Relaxed structures from a DFT study of interstitial H in ZnS (F-43m)

They can include metastable forms and reference structures, such as a clean host or a free molecule. Learned potentials proposed many of the starting structures, and made any amorphous part.

A periodic cell (HS64Zn64, charge +1), relaxed in r2SCAN with forces of up to 0.15 eV/Å left:
129
Lattice="-10.7802 0 10.7802 0 10.7802 10.7802 -10.7802 10.7802 0" pbc="T T T"
Zn -5.389 5.389 0.004
Zn -2.727 0.033 2.697
Zn -5.399 2.705 2.702
Zn -8.079 5.383 2.702
Zn -2.706 5.398 2.695
Zn -5.39 8.08 2.695
Zn -0.071 2.82 2.811
Zn -8.004 10.701 2.777
S -4.043 4.042 4.043
S -6.739 6.737 4.042
S -9.444 9.427 4.041
S -12.127 12.125 4.041
Zn -5.389 0.007 5.391
Zn -8.078 2.705 5.38
Zn -2.701 2.699 5.394
Zn -10.777 5.389 5.391
Zn -5.391 5.392 5.389
Zn -0.012 5.408 5.399
Zn -13.472 8.09 5.392
Zn -8.085 8.08 5.391
Zn -2.705 8.085 5.383
Zn -10.78 10.783 5.4
Zn -5.394 10.775 5.386
Zn -8.08 13.48 5.417
S -6.738 4.042 6.737
S -9.434 6.739 6.735
S -4.045 6.737 6.736
S -12.125 9.435 6.738
S -6.743 9.432 6.731
S -14.821 12.13 6.739
S -9.434 12.127 6.737
S -12.129 14.823 6.736
Zn -0.005 8.04 8.037
Zn -2.745 10.777 8.035
Zn -8.081 0.034 8.051
Zn -5.386 2.699 8.079
Zn -13.472 5.394 8.088
Zn -8.085 5.399 8.074
Zn -2.702 5.387 8.079
Zn -16.168 8.09 8.088
Zn -10.779 8.088 8.086
Zn -5.398 8.084 8.075
Zn -13.474 10.783 8.087
Zn -8.087 10.779 8.085
Zn -10.783 13.476 8.085
Zn -5.393 13.479 8.092
Zn -8.083 16.167 8.092
S -9.439 4.046 9.428
S -12.127 6.739 9.434
S -6.74 6.738 9.428
S -14.823 9.435 9.435
S -9.432 9.432 9.431
S -4.046 9.429 9.428
S -17.519 12.126 9.433
S -12.128 12.128 9.432
S -6.74 12.127 9.43
S -14.826 14.823 9.432
S -9.433 14.82 9.431
S -12.131 17.515 9.429
Zn -0.415 10.345 10.361
Zn -7.973 2.817 10.708
Zn -10.78 5.406 10.78
Zn -5.383 5.405 10.77
Zn -2.743 8.04 10.775
Zn -13.475 8.088 10.781
Zn -8.086 8.089 10.777
Zn -16.161 10.783 10.78
Zn -10.78 10.782 10.78
Zn -5.404 10.778 10.774
Zn -13.475 13.476 10.777
Zn -8.086 13.476 10.782
Zn -2.725 13.479 10.804
Zn -10.786 16.159 10.775
Zn -8.08 18.829 10.8
H -20.851 11.694 11.507
S -12.131 4.046 12.122
S -14.825 6.739 12.127
S -9.434 6.74 12.127
S -17.52 9.428 12.117
S -12.129 9.432 12.128
S -6.739 9.431 12.127
S -14.824 12.126 12.126
S -9.433 12.127 12.128
S -4.062 12.128 12.125
S -12.13 14.82 12.127
S -6.738 14.823 12.127
S -14.833 17.508 12.14
S -9.434 17.498 12.126
S -17.487 14.856 12.154
S -12.161 20.177 12.15
S -20.019 12.35 12.325
Zn -8.079 5.427 13.481
Zn -10.784 8.089 13.474
Zn -5.391 8.099 13.479
Zn -13.476 10.78 13.473
Zn -8.086 10.784 13.474
Zn -16.145 13.48 13.48
Zn -10.779 13.476 13.474
Zn -13.469 16.167 13.478
Zn -10.76 18.829 13.48
S -12.133 6.739 14.82
S -14.83 9.432 14.818
S -9.434 9.431 14.821
S -17.509 12.145 14.832
S -12.131 12.127 14.82
S -6.737 12.126 14.823
S -14.816 14.828 14.83
S -9.433 14.823 14.823
S -17.508 17.53 14.832
S -12.125 17.516 14.826
S -14.816 20.22 14.824
S -20.186 14.859 14.857
Zn -8.081 8.099 16.169
Zn -10.787 10.778 16.156
Zn -13.469 13.479 16.167
Zn -16.165 16.177 16.176
S -12.132 9.429 17.514
S -14.84 12.138 17.501
S -9.435 12.128 17.497
S -17.51 14.828 17.525
S -12.125 14.82 17.522
S -20.2 17.509 17.508
S -14.817 17.522 17.523
S -17.516 20.22 17.523
Zn -10.756 13.48 18.834
S -12.157 12.141 20.182
S -14.817 14.82 20.217
S -17.514 17.516 20.215
S -20.188 20.176 20.177

A periodic cell (HS64Zn64, charge -1), relaxed in r2SCAN:
129
Lattice="-10.7802 0 10.7802 0 10.7802 10.7802 -10.7802 10.7802 0" pbc="T T T"
Zn -5.385 5.393 0.03
Zn -8.102 8.108 0.043
Zn -2.696 0.003 2.695
Zn -10.782 8.086 2.697
S -4.042 4.048 4.042
S -6.739 6.738 4.042
S -9.43 9.434 4.044
S -12.124 12.131 4.041
Zn -5.367 0.074 5.367
Zn -8.086 2.699 5.388
Zn -2.688 2.704 5.394
Zn -5.39 5.394 5.39
Zn -0.033 5.392 5.383
Zn -13.453 8.099 5.382
Zn -8.085 8.086 5.39
Zn -10.78 10.784 5.395
Zn -8.086 13.477 5.391
S -6.737 4.046 6.737
S -9.432 6.738 6.736
S -4.042 6.738 6.739
S -12.121 9.441 6.74
S -6.737 9.433 6.737
S -9.434 12.128 6.738
S -14.798 12.15 6.747
S -12.131 14.816 6.745
Zn -8.11 0.075 8.11
Zn -5.389 2.699 8.086
Zn -13.456 5.391 8.09
Zn -8.085 5.394 8.085
Zn -2.693 5.392 8.087
Zn -10.782 8.088 8.084
Zn -5.39 8.086 8.084
Zn -0.043 8.106 8.1
Zn -13.521 10.735 8.118
Zn -8.085 10.785 8.084
Zn -10.776 13.479 8.101
Zn -5.392 13.477 8.085
S -14.898 9.343 9.349
S -9.432 4.047 9.432
S -12.123 6.744 9.436
S -6.736 6.738 9.432
S -9.427 9.432 9.427
S -4.044 9.434 9.43
S -12.134 12.109 9.426
S -6.739 12.128 9.434
S -14.818 14.824 9.435
S -9.411 14.826 9.411
S -17.508 12.15 9.458
S -12.138 17.512 9.45
Zn -13.513 8.122 10.74
Zn -16.135 10.729 10.726
Zn -10.779 0.004 10.778
Zn -13.478 2.705 10.777
Zn -8.081 2.705 10.788
Zn -10.78 5.405 10.78
Zn -5.387 5.391 10.78
Zn -8.084 8.088 10.782
Zn -2.697 8.086 10.781
Zn -10.783 10.779 10.783
Zn -5.395 10.785 10.779
Zn -13.469 13.465 10.776
Zn -8.101 13.479 10.775
Zn -10.761 16.15 10.761
S -12.128 4.049 12.127
S -14.815 6.747 12.133
S -9.437 6.744 12.123
S -17.512 9.447 12.139
S -12.121 9.416 12.122
S -6.74 9.441 12.121
S -20.215 12.131 12.131
S -14.818 12.102 12.108
S -9.425 12.109 12.134
S -4.042 12.131 12.124
S -17.508 14.818 12.126
S -12.12 14.813 12.121
S -6.745 14.816 12.131
S -14.812 17.513 12.122
S -9.45 17.512 12.138
S -12.127 20.215 12.127
Zn -10.778 2.705 13.477
Zn -13.475 5.405 13.474
Zn -8.09 5.391 13.454
Zn -16.17 8.089 13.474
Zn -10.74 8.122 13.513
Zn -5.383 8.098 13.451
Zn -8.118 10.734 13.521
Zn -18.86 10.789 13.478
Zn -13.463 10.772 13.463
Zn -16.151 13.461 13.46
Zn -10.776 13.465 13.469
Zn -5.395 13.485 13.468
Zn -13.473 16.159 13.473
Zn -8.087 16.173 13.473
S -17.473 17.481 14.73
S -12.134 6.747 14.814
S -14.824 9.435 14.824
S -17.515 12.131 14.822
S -12.107 12.102 14.819
S -6.747 12.15 14.798
S -20.215 14.831 14.827
S -14.812 14.801 14.812
S -9.435 14.825 14.818
S -12.122 17.514 14.812
S -14.824 20.223 14.823
S -9.348 9.341 14.9
Zn -10.726 10.728 16.136
Zn -13.474 8.088 16.17
Zn -16.17 10.785 16.169
Zn -13.46 13.461 16.151
Zn -16.176 16.181 16.174
Zn -10.781 16.172 16.167
Zn -18.583 18.614 16.463
S -12.138 9.447 17.512
S -14.822 12.131 17.514
S -9.458 12.15 17.508
S -17.512 14.791 17.512
S -12.126 14.818 17.508
S -14.732 17.481 17.472
H -17.552 17.632 17.549
S -17.519 20.425 17.519
S -20.333 17.496 17.559
Zn -16.467 18.613 18.579
Zn -18.81 16.251 18.81
Zn -13.478 10.789 18.86
Zn -10.788 13.486 18.861
S -12.131 12.131 20.214
S -14.827 14.831 20.215
S -20.213 20.22 20.213
S -17.56 17.498 20.331

A periodic cell (HS64Zn64, atomic moments summing to 0.6 μB), relaxed in r2SCAN:
129
Lattice="-10.7802 0 10.7802 0 10.7802 10.7802 -10.7802 10.7802 0" pbc="T T T"
Zn -0.001 0.002 0
Zn -5.387 5.391 0.012
Zn -8.092 8.093 0.011
Zn -2.695 0.004 2.695
Zn -5.392 2.7 2.692
Zn -8.087 5.393 2.693
Zn -2.696 5.39 2.696
Zn -10.782 8.088 2.696
Zn -5.391 8.086 2.694
Zn -8.087 10.785 2.696
S -4.044 4.039 4.045
S -6.738 6.736 4.043
S -9.434 9.433 4.043
S -12.128 12.129 4.043
Zn -5.38 0.039 5.378
Zn -8.086 2.7 5.39
Zn -2.693 2.699 5.391
Zn -10.782 5.394 5.388
Zn -5.391 5.392 5.39
Zn -0.013 5.39 5.388
Zn -13.47 8.097 5.386
Zn -8.086 8.087 5.39
Zn -2.694 8.086 5.391
Zn -10.78 10.785 5.39
Zn -8.087 13.474 5.389
S -6.738 4.041 6.739
S -9.434 6.737 6.738
S -4.042 6.736 6.739
S -12.125 9.435 6.737
S -6.738 9.432 6.738
S -14.816 12.134 6.742
S -9.434 12.128 6.739
S -12.13 14.818 6.742
Zn -8.107 0.045 8.105
Zn -10.786 2.702 8.084
Zn -5.39 2.699 8.085
Zn -13.469 5.388 8.093
Zn -8.086 5.392 8.086
Zn -2.694 5.393 8.086
Zn -10.782 8.087 8.086
Zn -5.39 8.087 8.085
Zn -0.012 8.093 8.092
Zn -13.483 10.773 8.088
Zn -8.086 10.784 8.085
Zn -10.783 13.474 8.089
Zn -5.389 13.473 8.087
S -9.433 4.039 9.433
S -12.127 6.738 9.438
S -6.737 6.737 9.434
S -14.847 9.418 9.412
S -9.432 9.432 9.433
S -4.043 9.433 9.434
S -17.514 12.137 9.443
S -12.133 12.121 9.434
S -6.739 12.128 9.434
S -14.823 14.823 9.433
S -9.428 14.821 9.429
S -12.13 17.517 9.439
Zn -13.476 2.698 10.779
Zn -8.085 2.702 10.785
Zn -10.78 5.391 10.78
Zn -5.389 5.394 10.781
Zn -13.486 8.095 10.771
Zn -8.086 8.087 10.781
Zn -2.697 8.088 10.782
Zn -16.17 10.775 10.777
Zn -10.782 10.78 10.781
Zn -5.39 10.785 10.779
Zn -13.476 13.477 10.78
Zn -8.09 13.474 10.783
Zn -10.778 16.169 10.778
S -12.128 4.041 12.128
S -14.817 6.738 12.131
S -9.437 6.738 12.127
S -17.521 9.434 12.132
S -12.129 9.427 12.128
S -6.737 9.435 12.125
S -20.214 12.128 12.127
S -14.823 12.123 12.126
S -9.434 12.12 12.134
S -4.042 12.129 12.129
S -17.515 14.823 12.129
S -12.129 14.822 12.129
S -6.742 14.819 12.129
S -14.822 17.519 12.131
S -9.438 17.517 12.13
S -12.128 20.214 12.128
Zn -10.78 2.698 13.476
Zn -8.093 5.388 13.467
Zn -10.772 8.095 13.484
Zn -5.387 8.097 13.469
Zn -13.475 10.78 13.475
Zn -8.089 10.772 13.483
Zn -16.168 13.477 13.475
Zn -10.78 13.477 13.476
Zn -13.479 16.17 13.479
S -12.129 6.738 14.819
S -14.823 9.429 14.824
S -9.413 9.416 14.848
S -17.517 12.127 14.822
S -12.125 12.123 14.823
S -6.742 12.136 14.815
S -20.216 14.824 14.827
S -14.83 14.825 14.831
S -9.433 14.824 14.823
S -17.515 17.514 14.791
S -12.13 17.519 14.822
S -14.827 20.222 14.827
Zn -16.17 10.783 16.17
Zn -10.777 10.775 16.169
Zn -13.475 13.477 16.167
Zn -16.179 16.181 16.178
Zn -18.827 18.845 16.213
S -12.131 9.434 17.521
S -14.822 12.127 17.517
S -9.443 12.138 17.515
S -17.521 14.809 17.522
S -12.129 14.823 17.515
S -20.246 17.517 17.524
S -14.792 17.514 17.515
H -17.527 17.751 17.525
S -17.523 20.294 17.525
Zn -16.214 18.845 18.828
Zn -13.476 10.785 18.866
Zn -18.865 16.18 18.863
S -12.127 12.128 20.214
S -14.827 14.824 20.217
S -17.525 17.514 20.246
S -20.211 20.216 20.211

A periodic cell (HS27Zn27, charge +1), relaxed in r2SCAN:
55
Lattice="-8.0852 0 8.0852 0 8.0852 8.0852 -8.0852 8.0852 0" pbc="T T T"
Zn -10.731 8.052 2.69
Zn -8.216 5.546 2.921
Zn -5.139 2.474 3.007
S -9.412 9.418 4.03
S -3.993 4.087 4.061
S -6.677 6.753 4.056
Zn -8.07 2.704 5.43
Zn -10.777 5.389 5.391
Zn -5.372 5.403 5.43
Zn -13.449 8.071 5.383
Zn -8.07 8.092 5.393
Zn -10.748 10.773 5.384
S -6.715 4.04 6.742
S -9.414 6.725 6.72
S -4.018 6.75 6.75
S -12.111 9.428 6.716
S -6.715 9.426 6.723
S -9.44 12.155 6.694
Zn -13.422 5.486 7.973
Zn -8.168 10.741 7.965
Zn -8.051 0.028 8.08
Zn -10.744 2.723 8.081
Zn -8.074 5.395 8.079
Zn -2.696 5.385 8.08
Zn -10.765 8.084 8.058
Zn -5.392 8.078 8.083
Zn -13.453 10.779 8.078
H -5.794 11.178 9.185
S -6.75 12.143 9.274
S -9.405 4.038 9.429
S -12.114 6.738 9.408
S -6.721 6.728 9.425
S -14.801 9.435 9.428
S -9.424 9.432 9.406
S -4.009 9.417 9.434
S -12.113 12.123 9.423
S -9.377 14.785 9.414
Zn -10.742 5.415 10.732
Zn -13.438 8.111 10.748
Zn -8.085 8.078 10.734
Zn -16.151 10.781 10.776
Zn -10.779 10.776 10.751
Zn -13.465 13.471 10.771
S -9.428 6.752 12.102
S -12.105 9.431 12.116
S -6.759 9.404 12.144
S -14.809 12.123 12.115
S -9.429 12.089 12.141
S -12.105 14.81 12.111
Zn -8.08 5.402 13.424
Zn -13.464 10.783 13.446
Zn -10.769 8.094 13.467
S -9.427 9.425 14.832
S -12.113 12.115 14.809
S -14.836 14.841 14.78

A periodic cell (HS64Zn64, charge -1), relaxed in r2SCAN:
129
Lattice="-10.7802 0 10.7802 0 10.7802 10.7802 -10.7802 10.7802 0" pbc="T T T"
Zn -5.387 5.39 0.025
Zn -8.098 8.098 0.034
Zn -2.697 0 2.697
Zn -10.782 8.086 2.697
S -4.043 4.044 4.044
S -6.739 6.736 4.042
S -9.431 9.432 4.045
S -12.125 12.127 4.041
Zn -5.367 0.072 5.368
Zn -5.391 5.392 5.391
Zn -0.026 5.389 5.387
Zn -13.447 8.098 5.38
Zn -8.086 8.084 5.391
Zn -10.78 10.784 5.395
Zn -13.469 13.481 5.393
Zn -8.086 13.476 5.392
S -6.738 4.042 6.738
S -9.434 6.736 6.737
S -4.042 6.736 6.74
S -12.121 9.441 6.742
S -6.738 9.431 6.738
S -14.797 12.148 6.748
S -9.436 12.127 6.741
S -12.132 14.813 6.747
Zn -8.109 0.071 8.11
Zn -13.452 5.389 8.091
Zn -8.085 5.392 8.085
Zn -10.785 8.086 8.086
Zn -5.391 8.084 8.085
Zn -0.034 8.097 8.099
Zn -13.529 10.727 8.119
Zn -8.087 10.783 8.086
Zn -16.17 13.474 8.087
Zn -10.793 13.462 8.103
Zn -5.392 13.476 8.085
Zn -13.474 16.169 8.088
S -9.432 4.044 9.433
S -12.123 6.741 9.44
S -6.737 6.736 9.434
S -14.903 9.337 9.354
S -9.43 9.43 9.431
S -4.045 9.432 9.431
S -12.144 12.099 9.434
S -6.74 12.127 9.436
S -14.82 14.821 9.437
S -9.437 14.802 9.438
S -12.138 17.51 9.45
S -17.509 12.147 9.459
Zn -13.515 8.119 10.742
Zn -16.138 10.726 10.727
Zn -10.779 0 10.779
Zn -13.478 2.702 10.779
Zn -10.781 5.4 10.78
Zn -8.086 8.086 10.785
Zn -2.696 8.086 10.781
Zn -10.789 10.771 10.79
Zn -5.395 10.784 10.78
Zn -18.863 13.481 10.788
Zn -13.476 13.461 10.781
Zn -8.103 13.461 10.793
Zn -16.168 16.169 10.782
Zn -10.777 16.154 10.778
S -12.128 4.046 12.128
S -14.817 6.741 12.133
S -9.44 6.741 12.124
S -17.515 9.441 12.137
S -12.127 9.411 12.13
S -6.74 9.44 12.122
S -20.216 12.128 12.131
S -14.824 12.099 12.113
S -9.432 12.097 12.146
S -4.041 12.128 12.126
S -17.51 14.814 12.125
S -12.128 14.806 12.129
S -6.746 14.813 12.132
S -14.808 17.511 12.12
S -9.449 17.511 12.139
S -12.128 20.214 12.129
Zn -5.379 8.097 13.446
Zn -10.779 2.702 13.477
Zn -13.476 5.4 13.475
Zn -8.091 5.389 13.451
Zn -16.171 8.086 13.472
Zn -10.741 8.119 13.516
Zn -8.117 10.725 13.531
Zn -18.862 10.785 13.477
Zn -13.467 10.772 13.468
Zn -16.154 13.462 13.464
Zn -10.78 13.46 13.476
Zn -5.393 13.482 13.469
Zn -13.479 16.155 13.479
Zn -8.088 16.17 13.474
S -17.47 17.48 14.72
S -12.133 6.741 14.817
S -14.826 9.43 14.826
S -17.516 12.128 14.822
S -12.11 12.097 14.826
S -6.747 12.148 14.799
S -20.214 14.828 14.824
S -14.818 14.801 14.819
S -9.436 14.821 14.82
S -12.12 17.511 14.81
S -14.825 20.219 14.825
S -9.35 9.334 14.907
Zn -10.726 10.724 16.141
Zn -13.472 8.086 16.17
Zn -16.17 10.783 16.169
Zn -13.463 13.462 16.154
Zn -8.087 13.475 16.17
Zn -16.182 16.192 16.181
Zn -10.783 16.17 16.168
Zn -18.571 18.604 16.466
S -12.136 9.441 17.517
S -14.822 12.127 17.516
S -9.458 12.148 17.51
S -17.519 14.792 17.519
S -12.125 14.814 17.511
S -14.721 17.481 17.471
H -17.524 17.639 17.52
S -17.518 20.423 17.52
S -20.318 17.482 17.567
Zn -16.471 18.601 18.567
Zn -13.477 10.785 18.862
Zn -10.788 13.482 18.863
Zn -18.854 16.198 18.854
S -12.131 12.128 20.216
S -14.824 14.828 20.215
S -20.213 20.218 20.213
S -17.567 17.484 20.318

A periodic cell (HS27Zn27, charge -1), relaxed in r2SCAN with forces of up to 0.15 eV/Å left:
55
Lattice="-8.0852 0 8.0852 0 8.0852 8.0852 -8.0852 8.0852 0" pbc="T T T"
Zn -5.375 2.723 2.716
Zn -8.061 5.398 2.746
Zn -10.789 8.12 2.759
S -4.025 4.059 4.064
S -6.717 6.759 4.059
S -9.411 9.455 4.058
Zn -8.062 2.745 5.398
Zn -10.775 5.398 5.4
Zn -5.399 5.405 5.402
Zn -13.433 8.12 5.399
Zn -8.07 8.108 5.403
Zn -10.775 10.778 5.402
Zn -0.056 5.466 5.469
Zn -2.582 8.007 5.513
S -9.419 6.742 6.747
S -9.411 12.055 6.745
S -6.72 4.054 6.761
S -4.134 6.765 6.759
H -1.339 6.776 6.826
S -12.115 9.451 6.767
S -6.719 9.452 6.752
Zn -0.309 7.779 7.792
Zn -2.54 5.563 7.958
Zn -10.784 2.751 8.116
Zn -13.439 5.407 8.112
Zn -8.071 5.407 8.104
Zn -10.765 8.104 8.1
Zn -5.406 8.122 8.124
Zn -8.069 10.781 8.11
Zn -13.491 10.779 8.166
S -14.89 9.364 9.354
S -12.084 12.163 9.393
S -9.414 4.053 9.458
S -6.724 6.747 9.46
S -12.115 6.762 9.457
S -9.426 9.448 9.458
S -4.031 9.453 9.462
S -6.724 12.14 9.452
S -9.455 14.815 9.602
Zn -16.099 10.759 10.748
Zn -10.771 5.41 10.78
Zn -8.069 8.112 10.784
Zn -13.498 8.173 10.761
Zn -10.825 10.805 10.787
Zn -13.449 13.441 10.774
S -9.409 6.743 12.075
S -6.72 9.45 12.143
S -14.826 12.137 12.136
S -9.428 12.128 12.137
S -12.129 14.822 12.146
S -12.086 9.396 12.157
Zn -13.456 10.782 13.435
S -9.446 9.575 14.822
S -12.133 12.132 14.83
S -14.697 14.797 14.792

A periodic cell (HS27Zn27, charge +1), relaxed in HSE06:
55
Lattice="-8.0852 0 8.0852 0 8.0852 8.0852 -8.0852 8.0852 0" pbc="T T T"
Zn -2.717 2.702 0.029
Zn -5.381 5.356 0.024
Zn -2.715 0.032 2.704
Zn -5.386 2.695 2.697
Zn -2.699 5.389 2.699
Zn -0.068 2.813 2.804
Zn -5.319 7.994 2.768
S -4.043 4.035 4.043
S -6.749 6.725 4.05
S -9.428 9.429 4.048
Zn -2.736 8.087 5.349
Zn -5.38 0.032 5.367
Zn -8.057 2.702 5.366
Zn -2.697 2.7 5.389
Zn -10.77 5.402 5.4
Zn -5.387 5.388 5.386
Zn -0.006 5.365 5.361
Zn -8.084 8.092 5.403
Zn -5.386 10.784 5.422
S -6.743 4.046 6.737
S -9.427 6.74 6.743
S -4.041 6.734 6.734
S -12.124 9.429 6.742
S -6.736 9.428 6.74
S -9.432 12.126 6.738
Zn -0.414 7.65 7.668
Zn -5.287 2.809 8.016
Zn -8.082 5.409 8.089
Zn -2.726 5.364 8.08
Zn -10.769 8.092 8.086
Zn -5.398 8.083 8.081
Zn -8.091 10.772 8.079
H -15.481 9.023 8.799
S -9.432 4.046 9.429
S -12.122 6.726 9.422
S -6.735 6.736 9.435
S -9.431 9.428 9.434
S -4.051 9.424 9.43
S -6.739 12.106 9.43
S -12.105 12.148 9.47
S -9.459 14.785 9.464
S -14.628 9.644 9.63
Zn -5.381 5.435 10.789
Zn -8.09 8.083 10.771
Zn -10.75 10.784 10.783
Zn -8.061 13.441 10.788
S -9.436 6.735 12.129
S -6.739 9.424 12.117
S -12.133 9.454 12.123
S -9.428 12.126 12.141
S -12.111 14.832 12.143
S -14.784 12.15 12.153
S -9.459 9.45 14.796
S -12.113 12.127 14.828
S -14.789 14.785 14.796

A periodic cell (HS27Zn27, net moment 1 μB), relaxed in HSE06:
55
Lattice="-8.0852 0 8.0852 0 8.0852 8.0852 -8.0852 8.0852 0" pbc="T T T"
Zn -0.014 0.017 0.017
Zn -2.708 2.704 0.02
Zn -5.409 5.408 0.022
Zn -2.697 0.024 2.7
Zn -5.405 2.708 2.71
Zn -0.017 2.705 2.71
Zn -8.091 5.407 2.705
Zn -2.709 5.401 2.711
Zn -5.403 8.097 2.711
S -4.055 4.046 4.059
S -6.748 6.744 4.058
S -9.443 9.438 4.062
Zn -5.412 0.025 5.414
Zn -8.096 2.707 5.407
Zn -2.708 2.707 5.407
Zn -5.402 5.402 5.404
Zn -0.02 5.408 5.411
Zn -8.099 8.091 5.409
Zn -2.709 8.097 5.406
Zn -5.4 10.799 5.403
S -9.452 6.732 6.744
S -6.75 4.051 6.753
S -4.054 6.743 6.752
S -12.137 9.438 6.759
S -6.746 9.438 6.75
S -9.442 12.13 6.755
Zn -5.406 2.707 8.098
Zn -8.099 5.405 8.102
Zn -2.702 5.407 8.093
Zn -10.789 8.089 8.099
Zn -5.406 8.091 8.101
Zn -8.099 10.783 8.101
S -9.445 4.048 9.449
S -4.059 9.437 9.447
S -12.134 12.134 9.428
S -6.752 12.131 9.446
S -9.442 14.83 9.446
S -12.14 6.743 9.451
S -6.739 6.731 9.457
S -14.834 9.44 9.451
S -9.449 9.437 9.455
Zn -8.096 8.088 10.792
Zn -10.798 10.799 10.8
Zn -13.47 13.473 10.812
S -9.447 6.744 12.144
S -12.141 9.43 12.145
S -6.754 9.438 12.141
S -14.855 12.134 12.148
S -9.425 12.134 12.138
H -12.146 12.271 12.147
S -12.139 14.865 12.143
Zn -10.809 13.473 13.474
S -9.446 9.441 14.838
S -14.837 14.833 14.841
S -12.144 12.135 14.86

A periodic cell (HS27Zn27, charge -1), relaxed in HSE06 with forces of up to 0.11 eV/Å left:
55
Lattice="-8.0852 0 8.0852 0 8.0852 8.0852 -8.0852 8.0852 0" pbc="T T T"
Zn -0.019 0.038 0.02
Zn -2.71 2.725 0.038
Zn -5.427 5.434 0.058
Zn -2.692 0.082 2.697
Zn -5.406 2.709 2.706
Zn -0.039 2.725 2.712
Zn -8.081 5.424 2.703
Zn -2.705 5.41 2.707
Zn -5.406 8.106 2.714
S -4.053 4.052 4.056
S -6.749 6.758 4.062
S -9.429 9.451 4.071
Zn -5.427 0.084 5.429
Zn -8.088 2.725 5.407
Zn -2.705 2.709 5.409
Zn -5.403 5.409 5.405
Zn -0.055 5.43 5.428
Zn -2.715 8.108 5.405
Zn -8.134 8.067 5.461
S -9.513 6.65 6.671
S -6.731 9.425 6.735
S -6.755 4.067 6.759
S -4.057 6.758 6.753
S -12.13 9.451 6.776
S -9.445 12.135 6.766
Zn -10.744 8.048 8.047
Zn -5.405 2.725 8.089
Zn -2.701 5.42 8.082
Zn -8.095 5.49 8.102
Zn -5.458 8.066 8.137
Zn -8.078 10.758 8.08
S -9.441 4.07 9.442
S -9.416 9.392 9.424
S -4.066 9.449 9.433
S -12.085 12.105 9.374
S -9.448 14.852 9.45
S -6.658 6.644 9.525
S -12.137 6.767 9.456
S -14.839 9.462 9.456
S -6.763 12.136 9.45
Zn -8.042 8.044 10.748
Zn -10.774 10.784 10.775
Zn -13.22 13.25 11.077
S -9.452 6.767 12.142
S -12.129 9.422 12.128
S -6.772 9.452 12.133
S -9.373 12.108 12.09
S -14.951 12.127 12.195
H -12.174 12.25 12.17
S -12.141 15.031 12.15
Zn -11.074 13.252 13.223
Zn -13.416 10.889 13.421
S -9.453 9.461 14.841
S -14.844 14.852 14.847
S -12.191 12.133 14.955

A periodic cell (HS27Zn27, charge +1), relaxed in DD-RSH-CAM with forces of up to 0.17 eV/Å left:
55
Lattice="-8.0852 0 8.0852 0 8.0852 8.0852 -8.0852 8.0852 0" pbc="T T T"
Zn -2.717 2.701 0.029
Zn -2.716 0.032 2.704
Zn -5.386 2.694 2.697
Zn -2.697 5.39 2.7
Zn -0.069 2.81 2.802
Zn -5.323 7.988 2.764
S -4.042 4.036 4.043
S -9.429 9.429 4.048
S -6.751 6.724 4.051
Zn -5.379 0.032 5.366
Zn -8.057 2.701 5.365
Zn -2.695 2.7 5.391
Zn -10.769 5.402 5.4
Zn -5.385 5.389 5.388
Zn -8.084 8.091 5.403
Zn -5.385 10.783 5.424
S -6.745 4.047 6.736
S -9.427 6.741 6.743
S -4.036 6.736 6.736
S -12.123 9.428 6.741
S -6.736 9.428 6.739
S -9.431 12.133 6.74
Zn -0.413 7.648 7.669
Zn -5.289 2.806 8.015
Zn -8.082 5.408 8.088
Zn -2.726 5.364 8.088
Zn -10.769 8.09 8.086
Zn -5.398 8.082 8.08
Zn -8.092 10.771 8.079
Zn -5.38 13.438 8.109
H -15.491 9.034 8.792
S -9.433 4.047 9.427
S -12.12 6.725 9.42
S -6.736 6.736 9.434
S -9.432 9.428 9.433
S -4.052 9.424 9.429
S -6.74 12.105 9.43
S -12.11 12.145 9.473
S -9.457 14.787 9.471
S -14.635 9.638 9.624
Zn -5.38 5.436 10.789
Zn -8.09 8.082 10.771
Zn -10.749 10.783 10.784
Zn -8.061 13.438 10.789
S -9.435 6.737 12.135
S -6.74 9.424 12.116
S -12.14 9.457 12.116
S -14.78 12.147 12.149
S -9.429 12.127 12.142
S -12.11 14.833 12.143
Zn -8.083 5.365 13.446
Zn -10.823 8.095 13.433
S -9.457 9.454 14.798
S -12.111 12.127 14.828
S -14.782 14.787 14.798

A periodic cell (HS27Zn27, net moment 1 μB), relaxed in DD-RSH-CAM:
55
Lattice="-8.0852 0 8.0852 0 8.0852 8.0852 -8.0852 8.0852 0" pbc="T T T"
Zn -0.015 0.018 0.018
Zn -2.708 2.701 0.02
Zn -5.408 5.407 0.02
Zn -2.698 0.018 2.702
Zn -5.406 2.708 2.711
Zn -0.018 2.702 2.709
Zn -8.092 5.404 2.706
Zn -2.708 5.4 2.712
Zn -5.404 8.095 2.712
S -4.053 4.047 4.058
S -6.748 6.744 4.059
S -9.445 9.44 4.063
Zn -5.41 0.017 5.413
Zn -8.094 2.706 5.406
Zn -2.709 2.706 5.409
Zn -10.795 5.403 5.404
Zn -5.401 5.399 5.404
Zn -0.017 5.407 5.41
Zn -8.096 8.094 5.406
Zn -2.71 8.096 5.407
Zn -5.399 10.799 5.404
S -6.746 9.444 6.749
S -6.75 4.053 6.754
S -9.445 6.742 6.751
S -4.055 6.742 6.752
S -12.138 9.437 6.757
S -9.44 12.133 6.754
Zn -5.405 2.706 8.097
Zn -8.099 5.401 8.103
Zn -2.703 5.403 8.094
Zn -10.791 8.091 8.102
Zn -5.402 8.095 8.097
Zn -8.099 10.784 8.102
S -9.447 4.048 9.448
S -6.745 6.743 9.449
S -12.141 12.14 9.432
S -6.752 12.133 9.444
S -9.441 14.829 9.444
S -12.14 6.745 9.451
S -14.832 9.442 9.45
S -9.451 9.441 9.456
S -4.06 9.438 9.45
Zn -5.401 5.402 10.798
Zn -8.099 8.089 10.795
Zn -10.798 10.801 10.8
S -9.449 6.745 12.145
S -12.14 9.432 12.143
S -6.752 9.437 12.14
S -14.853 12.137 12.143
S -9.429 12.14 12.144
H -12.145 12.208 12.148
S -12.138 14.855 12.142
S -9.446 9.443 14.836
S -14.84 14.834 14.843
S -12.139 12.139 14.857
